rhombohedral ZnGeN2 (R3m) | LDA (remark: without LO-TO splitting) | highest optical phonon frequency at Γ: 785 cm⁻¹; vs experiment: ZnGeN2 (Pna21): highest zone-centre phonon 785.9 cm⁻¹ (single crystal, polarized micro-Raman)